DFT results

| Formula | Space group | System | expt. | Functional | Remark | Result |
|---|---|---|---|---|---|---|
| Ca2Au2Pb | P4/mbm, #127 | - | - | LDA | doubtful | density of states within about 0.2 eV of the Fermi energy 0.389 states/eV per atom |
| PtCdPb | F-43m, #216 | - | - | PBEsol | - | density of states within about 0.2 eV of the Fermi energy 0.380 states/eV per atom; average electron speed at the Fermi level 9.517 10⁵ m/s; polycrystalline shear modulus in the Voigt-Reuss-Hill approximation 21.81 GPa; Young's modulus (Voigt–Reuss–Hill average) 60.41 GPa; elastic stiffness constant C11 118.0 GPa; elastic stiffness constant C12 72.31 GPa |
| nickel | - | (0001)-cut slab, about 12 Å thick, with Co for the outermost Ni | - | r²SCAN | - | density of states within about 0.2 eV of the Fermi energy 1.255 states/eV per atom; spin polarization near the Fermi level -77.56 %; maximum local spin moment 1.973 Bohr magnetons |
| Nb2CSb MAX phase | P6_3/mmc, #194 | - | - | r²SCAN | - | density of states within about 0.2 eV of the Fermi energy 0.511 states/eV per atom |
| AlCu | - | (11-20) film, about 10 Å thick, with In for the outermost Al | - | PBEsol | - | density of states within about 0.2 eV of the Fermi energy 0.389 states/eV per atom |
| vulcanite (copper monotelluride) | - | two-dimensional (2D) nanosheet, 1 layer | - | revPBE+D3(BJ) | doubtful | density of states within about 0.2 eV of the Fermi energy 0.330 states/eV per atom |
| vanadium(III) oxychloride | Pmmn, #59 | two-dimensional (2D) nanosheet, 1 layer | - | PBE+D3(BJ) | - | density of states within about 0.2 eV of the Fermi energy 0.751 states/eV per atom; spin polarization near the Fermi level 100 %; maximum local spin moment 1.880 Bohr magnetons |
| Ta2VC3 (010) | Immm, #71 | 10.9 Å film | - | PBEsol | - | density of states within about 0.2 eV of the Fermi energy 0.447 states/eV per atom |
| B20 nickel monosilicide (001) | P2_13, #198 | 8.9 Å film | - | vdW-DF-C09 | - | density of states within about 0.2 eV of the Fermi energy 0.312 states/eV per atom |
| Nb5Te4 (001) | I4/m, #87 | 3.6 Å film | - | PBE | - | density of states within about 0.2 eV of the Fermi energy 0.705 states/eV per atom |
| rhombohedral antimony (0001) | R-3m, #166 | 7.4 Å film | - | r²SCAN | - | density of states within about 0.2 eV of the Fermi energy 0.100 states/eV per atom |
| Ag2PdSn (100) | Pmmn, #59 | 4.6 Å film | - | PBE | - | density of states within about 0.2 eV of the Fermi energy 0.540 states/eV per atom |
| rock-salt hafnium nitride (001) | - | 6.8 Å film | - | PBE | - | density of states within about 0.2 eV of the Fermi energy 0.337 states/eV per atom |
| Fe5Ni (010) | Cmmm, #65 | 5.9 Å film | - | PBEsol | - | density of states within about 0.2 eV of the Fermi energy 0.974 states/eV per atom; spin polarization near the Fermi level -31.80 %; maximum local spin moment 2.724 Bohr magnetons |
| AuGa (001) | Pnma, #62 | 6.3 Å film | - | PBEsol | doubtful | density of states within about 0.2 eV of the Fermi energy 0.393 states/eV per atom |
| vanadium carbide | - | (001)-cut slab, about 8 Å thick, with Zr for the outermost V | - | PBE | - | density of states within about 0.2 eV of the Fermi energy 0.482 states/eV per atom |
| PdSn4 | Ccce | (110) surface, 8.4 Å film | - | PBEsol | - | density of states within about 0.2 eV of the Fermi energy 0.470 states/eV per atom |
| Zr3N2 | R-3c, #167 | - | - | PBE | - | density of states within about 0.2 eV of the Fermi energy 0.411 states/eV per atom |
| Fe3PtPd2 (110) | P4/mmm, #123 | 3.8 Å film | - | PBEsol | - | density of states within about 0.2 eV of the Fermi energy 1.046 states/eV per atom; spin polarization near the Fermi level -72.43 %; maximum local spin moment 3.240 Bohr magnetons |
| lanthanum tritelluride | Cmcm, #63 | - | - | LDA | - | density of states within about 0.2 eV of the Fermi energy 0.250 states/eV per atom |
| SiNb2N3 | P-3m1, #164 | - | - | PBE | - | density of states within about 0.2 eV of the Fermi energy 0.430 states/eV per atom |
| GaBAs2 (11-20) | P3m1, #156 | 5.6 Å film | - | PBE | - | density of states within about 0.2 eV of the Fermi energy 0.190 states/eV per atom |
| B27 iron monoboride | - | - | ordered moment = 1.1 μB (for Fe, 4 K, magnetisation) | optB86b-vdW | - | density of states within about 0.2 eV of the Fermi energy 0.817 states/eV per atom; spin polarization near the Fermi level -74.12 %; maximum local spin moment 1.209 Bohr magnetons |
| HfTaSi2 (11-20) | R-3m, #166 | 3.7 Å film | - | PBE | - | density of states within about 0.2 eV of the Fermi energy 0.475 states/eV per atom |